With r2SCAN+D3(BJ), we obtain for Sb2STe2 in Cm (at 1.5 GPa) a volume of 28.9 Å³ per atom.

With vdW-DF2, we obtain for LiFeP in P4/nmm (+3% uniaxial deformation along [001]) a volume of 14.4 Å³ per atom.

Experimentally, BaTiO3 (Pm-3m) has a volume of 12.86 Å³/atom (diffraction). Calculations on cubic BaTiO3 in Pm-3m with PET-MAD-S 1.6 (machine-learned potential) yield a volume of 12.7 Å³ per atom.

With Stillinger-Weber (force field), we obtain for Cd3SeTe2 in Imm2 (pressure: 2 GPa) a volume of 30.5 Å³ per atom.

Experiment gives Pd (Fm-3m) a volume of 14.71 Å³/atom (diffraction). With PBEsol, we obtain for hexagonal close-packed palladium a volume of 14.6 Å³ per atom.

When unstrained GaN (P63mc) is measured, the volume is 11.52 Å³/atom (diffraction). Calculations on cubic gallium mononitride (under biaxial strain of +1.6% in the (001) plane) with Stillinger-Weber (force field) yield a volume of 11.7 Å³ per atom.

With PBE, we obtain for barium lithium fluoride in Pm-3m a volume of 13.1 Å³ per atom.

With PBE, we obtain for K2MgF4 in I4/mmm a volume of 15.5 Å³ per atom.

Calculations on ε-Fe2N-type tungsten hemicarbide (under biaxial strain of -0.75% in the (0001) plane) with optB86b-vdW yield a volume of 12.4 Å³ per atom.

With PBE+D3, we obtain for InAlO3 in R3c (under biaxial strain of +3% in the (11-20) plane) a volume of 10.8 Å³ per atom.

Measurements on SrRuO3 (Pnma) find a volume of 12.08 Å³/atom (diffraction). With MACE-MPA-0 (machine-learned potential), we obtain for monostrontium ruthenate in Cmcm a volume of 12.5 Å³ per atom.

With PET-OMAD-S (machine-learned potential), we obtain for Li2MgSi2O6 in R-3 a volume of 9.9 Å³ per atom.

Experimentally, BaSnO3 (Pm-3m) has a volume of 13.87 Å³/atom (diffraction). Calculations on cubic barium metastannate in Pm-3m (R3m before relaxation) with rigid-ion Morse (force field) yield a volume of 14.0 Å³ per atom.

With rev-vdW-DF2, we obtain for TiNbN2 in P4/mmm (+1% uniaxial deformation along [110]) a volume of 10.3 Å³ per atom.

With r²SCAN, we obtain for NbMoO4 in C2/m (under biaxial strain of -1.2% in the (010) plane) a volume of 11.2 Å³ per atom.

Calculations on Zr2CN in P4/mmm (+1.5% uniaxial deformation along [001]) with MACE-MPA-0 (machine-learned potential) yield a volume of 12.7 Å³ per atom.

Calculations on ordered PbS0.5Se0.5 in R-3m with CHGNet 0.3.0 (machine-learned potential) yield a volume of 28.6 Å³ per atom.

Calculations on GaAl2P3 in P3m1 with PET-OMat-S (machine-learned potential) yield a volume of 20.9 Å³ per atom.

Measurements on HgTe (F-43m) find a volume of 34.01 Å³/atom (diffraction). Calculations on mercury(II) telluride in F-43m with Stillinger-Weber (force field) yield a volume of 33.7 Å³ per atom.

With PBEsol, we obtain for Mn2Fe2PdNi11 in Amm2 (under biaxial strain of -1% in the (100) plane) a volume of 10.9 Å³ per atom.

With LDA, we obtain for TiTaC2 in P4/mmm a volume of 10.3 Å³ per atom.

Calculations on ordered In0.5Ga0.5AlO3 in Cm with LDA yield a volume of 10.1 Å³ per atom.

Calculations on ordered In0.5Al0.5Sn2C in P-6m2 with r²SCAN yield a volume of 19.9 Å³ per atom.

With PBE, we obtain for AuAg2In in P3m1 (under biaxial strain of +1.2% in the (11-20) plane) a volume of 19.5 Å³ per atom.

Calculations on InGaNAs in P3m1 (-1.2% uniaxial deformation along [0001]) with PBEsol yield a volume of 18.7 Å³ per atom.

Calculations on La3GeI5 in P-1 with PET-OMAD-S (machine-learned potential) yield a volume of 38.8 Å³ per atom.

Calculations on ordered WS1.5Te0.5 in Imm2 with PBE+D3(BJ) yield a volume of 19.3 Å³ per atom.

Experimentally, unstrained YTaO4 (P2/c) has a volume of 12.21 Å³/atom (diffraction). Calculations on M'-YTaO4 in P2/c (-3.6% biaxial strain in the (001) plane) with PET-OMat-S (machine-learned potential) yield a volume of 12.0 Å³ per atom.

Calculations on SnGeSi in Cm with PET-OMAD-S (machine-learned potential) yield a volume of 25.3 Å³ per atom.

With MACE-MPA-0 (machine-learned potential), we obtain for InGaAlP3 in Imm2 a volume of 22.7 Å³ per atom.

With PBEsol, we obtain for ZrTiSi4 in Amm2 (+3% biaxial strain in the (001) plane) a volume of 15.7 Å³ per atom.

Calculations on CaGa2 in P63/mmc (pressure: 2 GPa) with PBE yield a volume of 20.9 Å³ per atom.